Computed values

* As2 Fe2 Li1 Zn1 (P4mm, #99), +2% uniaxial strain along [001]: MACE-MPA-0 (machine-learned potential) volume 15 Å³ per atom
* As2 In4 P1 Sb1 (Amm2, #38), +0.8% uniaxial strain along [010]: MACE-MPA-0 (machine-learned potential) volume 30 Å³ per atom
* sodium hexachlorostannate (Na2SnCl6) (Fm-3m, #225): PET-MAD-S 1.6 (machine-learned potential) volume 26 Å³ per atom
* BiNbTe2 (P-3m1): PET-OMAD-S (machine-learned potential) volume 27 Å³ per atom
* Mo2SSe2Te (P3m1), -1.6% biaxial strain in the (0001) plane: PBE+D3(BJ) volume 20 Å³ per atom
* Ge2 Si1 Sn1 (P-4m2, #115), +2.4% uniaxial strain along [001]: r²SCAN volume 25 Å³ per atom
* gallium arsenide (GaAs) (P6_3/mmc, #194): GFN1-xTB (tight binding) volume 20 Å³ per atom [experiment: GaAs (F-43m): volume 22.59 Å³/atom (diffraction)]
* O8 Si1 Ti3 (Cmmm, #65): PBEsol volume 10 Å³ per atom
* Ag2 La2 Mn3 O10 (I4/mmm, #139): PBE+U volume 12 Å³ per atom
* Al2NP (P3m1): PBE+D3(BJ) volume 14 Å³ per atom
* Ba1 Fe2 P2 (I4/mmm, #139), at 2.5 GPa: rSCAN volume 17 Å³ per atom [experiment: Ba1 Fe2 P2 (I4/mmm) at ambient pressure: volume 18.35 Å³/atom (diffraction)]
* ilmenite-type zinc metagermanate (R-3, #148), at 1.5 GPa: rigid-ion Morse (force field) volume 10 Å³ per atom
* S5 Ta2 (I4/mmm, #139): PET-OMAD-S (machine-learned potential) volume 33 Å³ per atom
* B2 N1 P1 (P3m1, #156), +2% uniaxial strain along [0001]: r²SCAN volume 9 Å³ per atom
* Hf1 Mo2 Ti1 W2 (Imm2, #44): SevenNet-l3i5 (machine-learned potential) volume 18 Å³ per atom
* In (R-3m): PBE+D3(BJ) volume 26 Å³ per atom [experiment: In (I4/mmm): volume 26.02 Å³/atom (diffraction)]